Calculated properties

Within TPSS, hexagonal VSe (vanadium monoselenide) (P6₃/mmc) (-1.6% biaxial strain in the (0001) plane) (remark: not the ground state) is found to have a theoretical band gap of 0.00 eV.

cubic Ba₂ScAuO₆ (Fm3̄m) (on the lattice of Ba2YAuO6) was studied in DFT-HSE06, where its theoretical band gap equals 2.54 eV.

Within DFT (LDA), monoclinic C₂BiO₃ (C2/m) (-2.4% biaxial strain in the (100) plane, other dimensions held) is found to have a theoretical band gap of 1.94 eV.

Within DFT (LDA), rhombohedral Ta₂W₃Mo₂ (R3̄m) is found to have a theoretical band gap of 0.00 eV.

orthorhombic ordered Cd₀.₂Zn₀.₈Te (Imm2) was studied in DFT-r2SCAN, where its theoretical band gap equals 1.58 eV.

AlB4P5 (R3m) was studied in DFT-r2SCAN, where its theoretical band gap equals 0.00 eV.

Co2NiAl3 (C2/m) (-4.5% biaxial strain in the (001) plane, other dimensions held) was studied in DFT-HSE06, where its theoretical band gap equals 0.00 eV.

Within DD-r²SCANH, trigonal Mg₃HgZn₂Te₆ (P3m1) is found to have a theoretical band gap of 1.89 eV.

Within DFT-HSE06, monoclinic RbNaCdO₂ (C2/m) is found to have a theoretical band gap of 2.51 eV.

Within DFT-HSE06, Mn2OSe (Fdd2) is found to have a theoretical band gap of 2.39 eV.

Within TASK, In2GaAlSb4 (Amm2) is found to have a theoretical band gap of 0.58 eV.

Ca3Ta2O8 (R-3m) was studied in HSEsol, where its theoretical band gap equals 5.56 eV.

Within MVS, monoclinic Ca₂AlF₈ (C2/m) (+4.5% shear strain between [100] and [010]) is found to have a theoretical band gap of 0.00 eV.

As measured, ZnCN2 (I-42d) has a band gap of 4.32 eV (indirect gap). rhombohedral ZnCN₂ (zinc cyanamide) (R3̄m) was studied in GW (G0W0@r²SCAN), where its theoretical band gap equals 3.91 eV.

Within DFT-HSE06, monoclinic Rb₂NaInI₄ (P2/m) (+1.5% biaxial strain in the (100) plane) is found to have a theoretical band gap of 3.49 eV.

In experiments on GaP0.75As0.25 (alloy, F-43m), the band gap is 2.12 eV (300 K, indirect, single-crystal epitaxial film, optical measurement). trigonal ordered GaP₀.₇₅As₀.₂₅ (P3m1) (-0.5% biaxial strain in the (11-20) plane) was studied in HISS, where its theoretical band gap equals 2.12 eV.

monoclinic C₂Br₄S₂ (P2₁/c) was studied in evGW0@r²SCAN, where its theoretical band gap equals 4.58 eV.

Within DFT (LDA), tetragonal AgPdCuSn (I4̄m2) is found to have a theoretical band gap of 0.00 eV.

In experiments on LaAl (Cmcm), the band gap is 0 eV (a metal, no gap). Within DFT-HSE06, tetragonal LaAl (I4/mmm) is found to have a theoretical band gap of 0.00 eV.

orthorhombic MoIrAl (Imma) was studied in HISS, where its theoretical band gap equals 0.00 eV.

monoclinic Rb₂ZnCdOSe₂ (Cm) was studied in DFT-PBEsol, where its theoretical band gap equals 1.55 eV.

Within DFT-HSE06, tetragonal NiAuSn (I4/mmm) (+1.5% uniaxial strain along [100]) is found to have a theoretical band gap of 0.00 eV.

Within DFT (LDA), orthorhombic ordered Sc₂Se₂.₅S₀.₅ (Fdd2) is found to have a theoretical band gap of 0.37 eV.

Experimentally, RbYS2 (R-3m) has a band gap of 4.04 eV (doped, band edge in photoluminescence excitation). rhombohedral RbYS₂ (R3̄m) was studied in DFT (LDA), where its theoretical band gap equals 2.13 eV.